Calculated properties

Formula, Space group, System, measured, Method, Remark, Result
Cu2InAlSe3S, "P1, no. 1", -, -, DFT-PBEsol, -, formation energy -0.5 eV/atom
Sc2LaAl9, R-3m, -, -, DFT (LDA), -, volume 18 Å³/atom
hR24-WB3, -, -, -, PET-MAD-S 1.6 (machine-learned potential), -, volume 9 Å³/atom
Na8SF6, "R-3, no. 148", -, -, DFT-HSE06, -, volume 16 Å³/atom
Na2MgSnBr6, R3, -, -, DFT-r2SCAN, -, volume 30 Å³/atom
TaNb3C4, "Pm-3m, no. 221", -, -, DFT (LDA), -, formation energy -0.6 eV/atom
La3NiAg2, "P4/mmm, no. 123", -, -, DFT-HSE06, -, theoretical band gap 0.0 eV
MgZrN2, "R-3m, no. 166", -3% (0001) biaxial strain, -, r2SCAN+rVV10, -, volume 11 Å³/atom
NaHf2N3, P-3m1, +1% biaxial strain in the (0001) plane, -, BLYP, -, "energy relative to the unstrained cell 3.260 meV/atom; mean in-plane stress, positive in tension 4.335 GPa"
Cu10SnGe, "C2/m, no. 12", at 1.5 GPa, -, HISS, -, theoretical band gap 0.0 eV
TeSe2, "C2, no. 5", -0.75% (010) biaxial strain, -, r2SCAN+D3(BJ), doubtful: two programs disagree under rev-vdW-DF2, lattice constant a 7.579 Å; lattice constant b 4.291 Å; lattice constant c 5.291 Å; mean distance to the nearest neighbour 2.483 Å; shortest distance from Se to its first shell of neighbours 2.425 Å; longest distance from Se to its first shell of neighbours 2.599 Å
Rh2O3(II)-type Ga2O3, -, -0.5% (010) biaxial strain, "unstrained Ga2O3 (C2/m): volume = 10.44 Å³/atom (273 K, diffraction)", MACE-MPA-0 (machine-learned potential), -, volume 10 Å³/atom
In3BP2Sb2, "Cm, no. 8", -, -, DFT-PBEsol, -, formation energy 0.1 eV/atom
LuAl2Si2, "P-3m1, no. 164", -1.6% (0001) biaxial strain, -, r2SCAN+SOC, -, "density of states within about 0.2 eV of the Fermi level 0.295 states/eV per atom; energy relative to the unstrained cell 5.260 meV/atom; mean in-plane stress, positive in tension -2.828 GPa"
Hf2PtH2, "I4/mmm, no. 139", -, -, DFT-PBEsol, -, formation energy -0.7 eV/atom
Y2PdAg, "P4/mmm, no. 123", +1% (110) biaxial strain, -, DFT-HSE06, -, theoretical band gap 0.0 eV
HfCu2, P6/mmm, "+2.25% biaxial strain in the (0001) plane, other dimensions held", -, HSEsol, -, theoretical band gap 0.0 eV
CoPt2Ni, "P2/m, no. 10", -, -, DFT (LDA), -, formation energy 0.0 eV/atom
MoNiGa, "P-62m, no. 189", -, -, MS-B86bl, -, density of states within about 0.2 eV of the Fermi level 1.173 states/eV per atom
La3AuZn2, P4/mmm, -, -, DFT-HSE06, -, volume 27 Å³/atom
GeAs2S4, R-3m, -, -, DD-RSH-CAM, -, theoretical smallest direct gap 0.993 eV
MgCd3STe3, "P3m1, no. 156", -, -, DFT-PBEsol, -, elastic Debye temperature 174.4 K
Al4P2AsSb, "Amm2, no. 38", +0.75% (001) biaxial strain, -, DFT-PBEsol, -, volume 23 Å³/atom
Nb5Mo, "Cmmm, no. 65", -, -, PET-OMat-S (machine-learned potential), -, bulk modulus 181 GPa